First-principles data

[r²SCAN] B3P2As (space group Imm2): V/N = 12 A^3/atom
[GGA-PBEsol] Y2InGaSe6 (space group P-6m2): V/N = 27 A^3/atom
[PBE+D3(BJ)] BeBr2 (space group Ibam): V/N = 26 A^3/atom; vs experimental value: volume = 26.77 Å³/atom (diffraction)
[MACE-MPA-0 (machine-learned potential)] Cd4Hg2SeTe5 (space group P3m1), +2.4% biaxial strain in the (0001) plane: V/N = 37 A^3/atom
[optB88-vdW] TaWCo6 (space group P-6m2), +2.4% uniaxial strain along [11-20]: V/N = 12 A^3/atom
[PBE+D3(BJ)] NbPCl (space group P-6m2), at 1.5 GPa: V/N = 18 A^3/atom
[PET-MAD-S 1.6 (machine-learned potential)] InAs (space group P63/mmc): V/N = 23 A^3/atom; vs experimental value: InAs (F-43m): volume = 27.79 Å³/atom (diffraction)
[DFT-LDA] SnGe (space group R-3m): V/N = 27 A^3/atom
[r²SCAN] LaYTa2O8 (space group C2), +1.5% biaxial strain in the (001) plane: V/N = 13 A^3/atom
[GGA-PBE] CuGaSn2O6 (space group R3): V/N = 12 A^3/atom
[GGA-PBEsol] PtMn3 (space group Pm-3m) (remark: not the ground state): V/N = 12 A^3/atom
[PET-OMAD-S (machine-learned potential)] Ge3Si (space group P-6m2), +2% uniaxial strain along [0001]: V/N = 22 A^3/atom
[PBE+D3(BJ)] gallium monosulfide (space group P-6m2): V/N = 22 A^3/atom; vs experimental value: GaS (P63/mmc): volume = 21.57 Å³/atom (diffraction)
[GGA-PBE] cubic indium digermanate, -0.5% biaxial strain in the (110) plane: V/N = 11 A^3/atom; vs experimental value: unstrained In2Ge2O7 (C2/m): volume = 12.73 Å³/atom (300 K, diffraction)
[PET-MAD-S 1.6 (machine-learned potential)] hafnium zirconate (space group P-4m2), -2.25% biaxial strain in the (001) plane: V/N = 11 A^3/atom
[RPBE] rutile tin(IV) oxide (space group P4_2/mnm): V/N = 13 A^3/atom; vs experimental value: volume = 11.92 Å³/atom (diffraction)